Q: What does DFT-PBEsol give for B7N4P3 (R3m) (-1.5% biaxial strain in the (0001) plane)?
A: The density of states within about 0.4 eV of the Fermi level is 0.064 states/eV per atom, the energy relative to the unstrained cell is 6.017 meV/atom and the mean in-plane stress, positive in tension is -7.933 GPa.

Task: estimate the PET-OMat-S (machine-learned potential) result for LiGaO2 (Pna21) (-1% biaxial strain in the (010) plane).
Answer: volume 11.0 Å³/atom
In experiments on unstrained LiGaO2 (Pna21), the volume is 10.75 Å³/atom (diffraction).

Q: What does HSE06+D3(BJ) give for 15R-silicon carbide (R3m)?
A: The theoretical smallest direct gap is 4.312 eV.
Measurements on SiC (cubic, F-43m) find a smallest direct gap of 6.0 eV (300 K).

Q: What does RPBE give for CdS (cadmium sulfide) (P6$_3$mc) (at 1 GPa)?
A: The theoretical smallest direct gap is 1.208 eV.
Experiment gives CdS (sphalerite, F-43m) at ambient pressure a band gap of 2.42 eV (298 K).

Task: estimate the PBE+D4 result for In$_3$P$_2$As (Imm2).
Answer: shear modulus (Hill average) 29.12 GPa, Young's modulus (Hill average) 75.42 GPa, Poisson's ratio (Hill average) 0.295, Vickers hardness (empirical estimate) 4.397 GPa and longitudinal speed of sound in a polycrystal 4.484 km/s

Q: What does DFT-r2SCAN give for Bi$_2$CoAlO$_6$ (R3)?
A: The mean electron mass is 0.92 m_e.

Q: What does PBE+D3(BJ) give for Mo$_2$Se$_3$Te (P3m1) (-1% biaxial strain in the (0001) plane) (remark: doubtful)?
A: The static permittivity is 16.5.

Task: estimate the rev-vdW-DF2 result for GaSc3O6 (R3).
Answer: mean electron mass 1.83 m_e